Formula & Space group & System & measured & Functional & Cell volume per atom [A^3/atom] \\
\hline
ordered Ta$_{0.2}$Nb$_{0.8}$P & #187 & -2% biaxial strain parallel to (0001) & - & PBE & 16 \\
Pb$_7$SnS$_4$Se$_4$ & #65 & -1.5% biaxial strain parallel to (100) & - & r2SCAN & 27 \\
ordered Mg$_{0.5}$Zn$_{0.5}$O & #156 & +1% biaxial strain parallel to (0001) & - & r2SCAN & 12 \\
wurtzite SiC & - & wurtzite-type initial configuration & volume = 10.34 Å³/atom (diffraction) & GFN1-xTB (tight binding) & 11 \\
ordered ReS1.25Se0.75 & No. 156 & - & - & PBE+D3(BJ) & 18 \\
Na3ScAs2 & Cmmm & at 2 GPa & - & PBEsol & 27 \\
Al2BAs3 & P3m1 & - & - & PBEsol & 20 \\
ZnTaSb2 & R3m & - & - & PBE & 30 \\
ordered GeS$_{0.5}$Te$_{0.5}$ & #123 & at 1.5 gigapascals & - & SevenNet-l3i5 (machine-learned potential) & 23 \\
hcp Co & P63/mmc & at 20 GPa & Co (P63/mmc) at ambient pressure: volume = 11.08 Å³/atom (diffraction) & MEAM (force field) & 10 \\
In2GaSb3 & Imm2 & - & - & r2SCAN & 33 \\
Hf$_2$TiGeO$_8$ & #3 & +0.75% [001] uniaxial strain & - & PBEsol & 13 \\
demicheleite-(Cl) (BiSCl) & - & - & volume = 25.33 Å³/atom (diffraction) & PET-OMat-S+D3(BJ) (machine-learned potential) & 25 \\
ordered InSb$_{0.5}$As$_{0.5}$ & #115 & - & - & LDA & 31 \\
ordered Ga$_{0.5}$Al$_{0.5}$N & #156 & +0.5% [1$\bar{1}$00] uniaxial strain & - & PET-OMat-S+D3(BJ) (machine-learned potential) & 11 \\
PbBr$_2$ & #64 & - & PbBr2 (Pnma): volume = 30.32 Å³/atom (diffraction) & rev-vdW-DF2 & 36 \\